First-principles data

Formula, Symmetry, Method, Result, measured
La3BiS3, R3c, HSE06, calculated smallest valence-to-conduction band separation at the same k-point 0.84 eV, -
W2MoO7, P1, r²SCAN+U+rVV10, calculated smallest valence-to-conduction band separation at the same k-point 1.31 eV, -
Sr2SiS4, P21, r²SCANh, calculated smallest valence-to-conduction band separation at the same k-point 4.33 eV; volumetric mass density 3.19 g/cc, "Sr2SiS4 (monoclinic P21/m): band gap = 4.35 eV (powder, diffuse reflectance); Sr2SiS4 (monoclinic, P21/m): density = 3.18 g/cm³ (direct density measurement)"
AgZrNS, Pmmn, HSE06, calculated smallest valence-to-conduction band separation at the same k-point 2.41 eV; calculated E_g (with SOC) 2.27 eV, -
GeSi2Te5, C2/m, r²SCAN+rVV10, calculated smallest valence-to-conduction band separation at the same k-point 0.44 eV, -
LaPd2VO6, P-1, r2SCAN, calculated smallest valence-to-conduction band separation at the same k-point 0.55 eV, -
AuRuF7, P21/c, HSE06+D3, calculated smallest valence-to-conduction band separation at the same k-point 2.27 eV; volumetric mass density 5.29 g/cc, -
PbHg2F6, Cmce, HSE06, calculated smallest valence-to-conduction band separation at the same k-point 2.75 eV, -